Calculated properties

[LDA] Ca2IrZn6 (P-3m1) (remark: doubtful: it includes the strain energy of another functional's geometry): ΔEf = -0.3 eV per atom
[r2SCAN] W₆PCl₁₇ (Imm2), neutral W vacancy (8-fold site), 24 atoms per supercell: net spin magnetic moment per cell = 0.000 Bohr magnetons, maximum local spin moment = 0.397 Bohr magnetons
[PBEsol] BaAu₅ (101̄0) surface (P6/mmm), 12.0 Å slab: workfunction = 4.7 eV
[PBEsol] Al₆As₅Sb (Pm), neutral As vacancy (site 2 of 5), 24 atoms per supercell: calculated ε(lowest unoccupied) − ε(highest occupied) = 0.000 eV
[r2SCAN] CoSb2-type IrN₂ (010) surface, 7.3 Å slab: average distance from each atom to its closest neighbor = 1.590 Å, distance between the top and bottom atomic planes of the slab = 5.807 Å, minimum nearest-neighbour distance = 1.333 Å
[WC] hexagonal close-packed Ba: electronic density of states near the Fermi level (within about 0.2 eV) = 1.666 states/eV per atom, Fermi-surface average of vF = 2.386 10⁵ m/s
[BEEF-vdW] MgLa₂Cu₂ (P4/mbm), neutral Cu vacancy, 30 atoms per supercell: electronic density of states near the Fermi level (within about 0.4 eV) = 1.004 states/eV per atom
[r2SCAN] HfNb₂CN₂ (I4mm): unit cell dimension a = 3.151 Å, c-axis length = 13.65 Å, calculated density = 9.906 g/cc, average distance from each atom to its closest neighbor = 2.198 Å, minimum nearest-neighbour distance = 2.165 Å
[PET-OMat-S+D3(BJ) (machine-learned potential)] Bi₄SeS₃Cl₄ (Pm): average volume per atom = 26 Å^3/atom
[HSE06] Mg₅PdCu₄ (110) surface (P4/mmm), 8.8 Å slab: electronic density of states near the Fermi level (within about 0.2 eV) = 0.326 states/eV per atom
[PBEsol] Sc₄InAl, film with its surfaces parallel to the (112̄0) planes, thickness ≈ 7 Å, Cd substituted for the outermost Al: average distance from each atom to its closest neighbor = 2.922 Å, vertical distance between the top and bottom atoms = 5.221 Å, nearest-neighbour distance from a substitution site to the rest of the slab = 2.793 Å
[PBEsol] NbRh₂Al (110) surface (P4/mmm), 6.1 Å slab: surface energy per unit area = 2.5 J m⁻²
[SG4] Ta₃NbMo₂ (110) surface (P4/mmm), 9.1 Å slab (remark: doubtful: it includes the strain energy of another functional's geometry): surface energy per unit area = 2.8 J m⁻²
[HSE06] MgCdTe₂ (110) surface (Pmc2₁), 4.0 Å slab: surface energy per unit area = 0.2 J m⁻²
[PBEsol] CdGaAsS (R3m): electron effective mass = 0.04 m₀
[r2SCAN] BaSrTe₂ (R3m), neutral antisite Ba on the Sr sublattice, 28 atoms per supercell: average outward displacement of the defect's nearest neighbors = 0.078 Å, maximum host-atom displacement = 0.081 Å
[PBEsol+U] Ba₂UCoO₆ (Fm3̄m) (remark: doubtful): electronic density of states near the Fermi level (within about 0.4 eV) = 0.377 states/eV per atom, spin polarization near the Fermi level = -99.39 %
[PBEsol] In₅Ga₂Sb₇ (F222): ΔEf = 0.0 eV per atom
[DD-r2SCANH] K₃NbSeTe₃ (R3m), neutral Te vacancy, 32 atoms per supercell (remark: doubtful): calculated largest gap near EF = 1.341 eV, calculated ε(lowest unoccupied) − ε(highest occupied) = 1.341 eV
[TM] Fe₂Ru₃Co₄Ni (Pm): calculated energy band gap = 0.0 eV
[r2SCAN] Co₂B (I4/mcm), Al-on-B substitution, 1 of 8 replaced: unit cell dimension a = 5.004 Å, c-axis length = 4.310 Å, average distance from the dopant site to its 10 nearest neighbors = 2.257 Å, change in average atomic volume = 4.624 %
[r2SCANh] LiAgAl₂Se₄ (I4̄): calculated energy band gap = 3.2 eV
[LDA] NiSi₂P₃ (100) surface (Imm2), 7.0 Å slab (remark: doubtful: it includes the strain energy of another functional's geometry): surface energy per unit area = 1.2 J m⁻²
[PBEsol] RbKNaReO4 (I-4): average volume per atom = 18 Å^3/atom
[HSE12] BaZnO₂ (010) surface (Pna2₁), 7.3 Å slab (remark: doubtful: it includes the strain energy of another functional's geometry): surface energy per unit area = 0.5 J m⁻²
[PBEsol] RbCl₂F (010) surface (Cm), 11.5 Å slab: E_vac − E_VBM = 6.1 eV
[SOGGA] Ga2AlNP2 (I-4m2), (100) surface, 3.6 Å film: calculated energy band gap = 1.1 eV
[PBEsol] Fe₃Co₅ (112̄0) surface (P3m1), 3.7 Å slab: electronic density of states near the Fermi level (within about 0.2 eV) = 1.026 states/eV per atom, spin polarization near the Fermi level = -61.77 %, maximum local spin moment = 2.955 Bohr magnetons
[r2SCAN+rVV10+SOC] GaAl₂Sb₃ (P2), Pb-on-Ga substitution, 1 of 4 replaced (remark: doubtful: it includes the strain energy of another functional's geometry): substitution energy = 1.3 eV
[PBEsol+U] MgZnTe₂ (010) surface (Pna2₁), 4.4 Å slab (remark: doubtful: it includes the strain energy of another functional's geometry): surface energy per unit area = 0.3 J m⁻²
[HSE06@PBE] AlGa2N3 (Cmc21), (100) surface, 9.5 Å film: calculated smallest direct gap = 3.511 eV [experiment: AlGa2N3 (alloy, P63mc): band gap = 4.09 eV (film, photoluminescence peak)]
[r2SCAN] Sr₃FeCu₂O₉ (P3̄), neutral Sr vacancy (site 2 of 2), 45 atoms per supercell: electronic density of states near the Fermi level (within about 0.4 eV) = 0.488 states/eV per atom, spin polarization near the Fermi level = -54.59 %, net spin magnetic moment per cell = 14.34 Bohr magnetons, maximum local spin moment = 2.396 Bohr magnetons